{"compound": "cobalt niobate", "space_group": "Pbcn, orthorhombic", "method": "r²SCAN+D3", "calculated min. direct gap [eV]": 1.47}
{"compound": "KDP-type ammonium dihydrogen arsenate", "method": "revTPSS", "calculated min. direct gap [eV]": 4.71}
{"compound": "lithium tungstate", "space_group": "R-3, rhombohedral", "method": "r²SCAN0", "calculated min. direct gap [eV]": 8.07}
{"compound": "delta-yttrium sulfide", "system": "based on the r2SCAN crystal structure", "method": "G0W0@r²SCAN, plus r²SCAN's shift by spin-orbit coupling", "calculated min. direct gap [eV]": 2.90, "observed": "band gap 2.58 eV (monoclinic)"}
{"compound": "Y2Mo4O15", "space_group": "P21/c, monoclinic", "system": "based on the r2SCAN crystal structure", "method": "evGW0", "calculated min. direct gap [eV]": 6.18}
{"compound": "mercuric chloride", "space_group": "Pnma, orthorhombic", "method": "rev-vdW-DF2", "calculated min. direct gap [eV]": 2.65, "observed": "band gap 4.4 eV"}
{"compound": "orthorhombic potassium perchlorate", "method": "r²SCAN0", "calculated min. direct gap [eV]": 9.51, "observed": "band gap 6.0 eV (approximate value)"}
{"compound": "GdAs", "space_group": "Fm-3m", "system": "on the r2SCAN+rVV10 structure", "method": "HLE17", "calculated min. direct gap [eV]": 0.46}
{"compound": "phosphorus pentaselenide", "space_group": "P21/c, monoclinic", "method": "DFT (LDA)", "calculated min. direct gap [eV]": 0.80}
{"compound": "cesium antimony bromide", "space_group": "P-3m1, trigonal", "system": "lattice parameters and atomic positions from r2SCAN+rVV10", "method": "an optimally tuned hybrid with spin-orbit coupling", "calculated min. direct gap [eV]": 3.06, "observed": "optical gap 2.66 eV (powder, exciton absorption peak)"}
{"compound": "bismuth thiophosphate", "space_group": "Ibca, orthorhombic", "system": "lattice parameters and atomic positions from r2SCAN+rVV10", "method": "G0W0@r²SCAN", "calculated min. direct gap [eV]": 2.50}
{"compound": "La4Cu6MnS10", "space_group": "P-1, triclinic", "method": "HSEsol", "calculated min. direct gap [eV]": 2.45}